Computed values

Crystal, Symmetry, Case, experimental value, Functional, Remark, Result
Pb₂MgBr₆, P3̄m1, on the lattice of Ba2MgBr6, -, GGA-PBE, -, calculated Eg (direct) 2.895 eV
Ag₂PbSnTe₄, I4̄, -, -, PET-OMAD-S (machine-learned potential), -, second-order elastic constant C11 40.83 GPa; second-order elastic constant C12 33.82 GPa; second-order elastic constant C13 34.71 GPa; second-order elastic constant C33 47.59 GPa; second-order elastic constant C44 -7.82 GPa
Ga₄As₂NSb, Pm, -, -, PET-OMat-S (machine-learned potential), -, atomic volume 21.6 Å^3/atom
CsSrCl₃, Cmcm, -, -, SevenNet-l3i5+D3(BJ) (machine-learned potential), -, atomic volume 33.9 Å^3/atom
LiMgP, Pnma, -, -, GGA-PBEsol, -, atomic volume 17.9 Å^3/atom
Hf₃Nb₃C₄, P3m1, on the lattice of Ti3Nb3C4, -, r²SCAN, -, density of electronic states g(E) within roughly 0.2 eV on either side of the Fermi level 0.484 states/eV per atom
SrPbZrTiO6, P4mm, -3% uniaxial strain along [001], -, GGA-PBEsol, -, calculated Eg (direct) 2.179 eV
HgZnS₂, Cm, +0.8% biaxial strain in the (001) plane, -, r²SCAN, -, a 13.37 angstrom; b lattice parameter 3.996 angstrom; cell parameter along the c axis 11.30 angstrom; density ρ 6.031 g/cm3; average nearest-neighbor distance 2.393 angstrom; minimum first-shell distance around Hg 2.544 angstrom
LiI, P6₃mc, -0.75% biaxial strain in the (0001) plane, unstrained LiI (Fm-3m): volume = 27.00 Å³/atom (diffraction), GGA-PBEsol, -, atomic volume 31.6 Å^3/atom
TiMo₇, C2/m, -2% uniaxial strain along [001], -, r²SCAN, -, largest Mo–ligand distance in the first coordination shell 2.763 angstrom; average strain perpendicular to the loading direction 0.695 %
D022 TiAl₃, -, -0.8% uniaxial strain along [110], -, WC, -, density of electronic states g(E) within roughly 0.2 eV on either side of the Fermi level 0.435 states/eV per atom; avg. Fermi velocity vF 4.626 10⁵ m/s
Sc₂PCl, Fmmm, at 3 GPa, -, LDA, -, density of electronic states g(E) within roughly 0.2 eV on either side of the Fermi level 0.692 states/eV per atom
NiAs₂O₆, P3̄1m, -, -, RPBE, -, atomic volume 10.6 Å^3/atom
MgCdZnO3, Cm, -1.5% biaxial strain in the (001) plane, -, GGA-PBE, -, atomic volume 13.5 Å^3/atom
RuMo₃Si₈, Cmmm, "+2% uniaxial strain along [010], other dimensions held", -, GGA-PBEsol, -, average nearest-neighbor distance 2.490 angstrom; minimum first-shell distance around Si 2.455 angstrom; largest Si–ligand distance in the first coordination shell 2.616 angstrom
Be₂LuN₂Cl, P6̄m2, -, -, PET-OMAD-S+D3(BJ) (machine-learned potential), without LO-TO splitting, maximum zone-center phonon frequency (no LO-TO splitting) 768 1/cm
2H-GaSb, -, on the lattice of AlSb, "unstrained GaSb (F-43m): shear modulus = 34.2 GPa (isotropic average of measured elastic constants); unstrained GaSb (cubic, F-43m): Young's modulus = 76 GPa (298 K)", PET-OMat-S (machine-learned potential), -, polycrystalline shear modulus in the Voigt-Reuss-Hill approximation 27.05 GPa; VRH-averaged elastic modulus E 66.72 GPa; second-order elastic constant C11 80.42 GPa; second-order elastic constant C12 26.69 GPa; second-order elastic constant C13 17.47 GPa; second-order elastic constant C33 90.98 GPa
BaTeSe, Fmmm, -, -, PET-OMat-S (machine-learned potential), -, atomic volume 36.5 Å^3/atom
diamond (C), -, +3% biaxial strain in the (110) plane, unstrained C (Fd-3m): volume = 5.67 Å³/atom (diffraction), AIREBO (force field), -, atomic volume 6.0 Å^3/atom
rhombohedral NdOF, R3̄m, -, volume = 14.74 Å³/atom (diffraction), CHGNet 0.3.0+D3(BJ) (machine-learned potential), -, atomic volume 14.9 Å^3/atom
HfNbCN, R3m, -, -, r2SCAN+rVV10, doubtful: it includes the strain energy of another functional's geometry, formation energy from the elements -1.32 eV per atom
CdMnTe₂, Cm, "+1.5% biaxial strain in the (001) plane, other dimensions held", -, GGA-PBE, doubtful, directionally averaged hole effective mass (harmonic mean) 0.317 m0
tetragonal CrB, -, -, -, revTPSS, -, density of electronic states g(E) within roughly 0.2 eV on either side of the Fermi level 0.510 states/eV per atom
rutile SnO₂, P4₂/mnm, -, band gap = 3.5 eV (rutile), PBE0, -, calculated E_gap 3.10 eV